First-principles data

Fe₂GaP [P2₁, no. 4], biaxially strained by +4.5% in the (001) plane by PBE => computed E_g 0.00 eV
AlPS₄ [I222, no. 23] by HSE06 => computed E_g 3.57 eV
TiTaRu₂Si₄ [P2/m, no. 10] by PBE => computed E_g 0.00 eV
InAlO₃ [R32, no. 155], [1-100] axis strained uniaxially by +3% by HSE06@PBE => computed E_g 3.97 eV
TiSn2 [I4/mcm] by PBE => computed E_g 0.00 eV
MgZn₄O₅ [C2/m, no. 12], [001] axis strained uniaxially by +2.25% by HSE06@PBE => computed E_g 3.13 eV [observed: Mg0.2Zn0.8O (wurtzite, P63mc): band gap = 3.58 eV (film, 300 K, UV-Vis transmittance and reflectance)]
Cs₂Cd₂Cl₃Br₃ [Pmm2, no. 25] by PBEsol => computed E_g 1.03 eV
SnSSe [R3m, no. 160], [1-100] axis strained uniaxially by -1.6% by PBEsol => computed E_g 0.28 eV [observed: SnSSe (alloy, P-3m1): band gap = 1.59 eV (nanostructure, diffuse reflectance)]
PtLi₃Sn₄ [P2/m, no. 10], using the PtCu₃Sn₄ cell parameters by LDA => computed E_g 0.00 eV
K₅AgSe₃ [P-62m, no. 189], biaxially strained by +1.5% in the (0001) plane by HSE06@PBE => computed E_g 1.87 eV
beta-CuCl, [1-100] axis strained uniaxially by +2% by PBE+D3(BJ) => computed E_g 1.07 eV [observed: unstrained CuCl (F-43m): band gap = 3.4 eV]
zincblende InP by HSE06+D3(BJ) => computed E_g 1.22 eV [observed: band gap = 1.35 eV (sphalerite, at Γ)]
CuTaS₃ [Pnma, no. 62], biaxially strained by +2.4% in the (001) plane by PBEsol => computed E_g 0.46 eV [observed: unstrained CuTaS3 (Pnma): band gap = 1.24 eV (photoluminescence)]
PtNiGeSi [P2₁/m, no. 11], sheared by +6.75% between the [001] and [010] axes by RPBE => computed E_g 0.00 eV
BaHfSi₃O₉ [P-6c2, no. 188], biaxially strained by +1.6% in the (0001) plane by HSE06@PBE => computed E_g 6.28 eV
ZrTiNbN₃ [Imm2, no. 44], [100] axis strained uniaxially by -0.75% by LDA => computed E_g 0.00 eV
SnOS [P-4m2, no. 115], using the ZrOS cell parameters by GW (G0W0 from PBEsol) => computed E_g 1.23 eV
cubic PbHfO3 [Pm-3m] by LDA => computed E_g 2.39 eV [observed: PbHfO3 (perovskite, Pbam): band gap = 3.4 eV (optical measurement)]
WMo3Se6Te2 [P3m1], +1% uniaxial strain along [1-100] by rev-vdW-DF2 => computed E_g 0.66 eV
PtPb4 [Ccce], on the lattice of PtSn4 by optB88-vdW => computed E_g 0.00 eV [observed: unstrained PtPb4 (tetragonal, related to C16, P4/nbm): band gap = 0 eV (a metal, no gap)]
Na7LiB4O10 [P1] by HSE06@PBE => computed E_g 5.37 eV
RbCsAu₆S₄ [Cm, no. 8] by HSE06@PBE => computed E_g 2.28 eV
ZrSn₃S₈ [R-3m, no. 166], -3% uniaxial deformation along [0001], cell otherwise fixed by HSE06@PBE => computed E_g 1.47 eV
GeSe, sheet, biaxially strained in plane by +0.8% by LDA => computed E_g 0.89 eV
Al₄GeSiS₁₀ [Pmn2₁, no. 31], +1.6% biaxial strain in (001), no Poisson relaxation by HSE06@PBE => computed E_g 2.81 eV
yavapaiite-type BaGeP₂O₈ by PBE => computed E_g 4.33 eV
FeNi3Si2 [P-3m1], at 12 GPa by WC => computed E_g 0.00 eV
BaSrZr₂O₆ [Amm2, no. 38], relaxed from orthorhombic Amm2 by HSE06@PBE => computed E_g 5.07 eV
Cd₂SSe, sheet by optB88-vdW => computed E_g 0.19 eV
γ-In₂S₃ [P-3m1, no. 164], +2% biaxial strain in (0001), no Poisson relaxation by HSE06@PBE => computed E_g 1.28 eV [observed: In2S3 (γ, P-3m1): optical gap = 1.88 eV (300 K, As-doped, absorption)]
Co₂PI [P-6m2, no. 187], using the Fe₂PI cell parameters by PBE => computed E_g 0.00 eV
ThNi₂Ge₂ [I4/mmm, no. 139], biaxially strained by +0.75% in the (001) plane by LAK => computed E_g 0.00 eV